How well do first-principles methods describe ullmannite-type PdSbS (P213)?

Lattice constant a
- calculated, PBEsol: 6.161 Å
- calculated, r2SCAN: 6.242 Å
- calculated, PBE: 6.267 Å
- experiment: 6.185 Å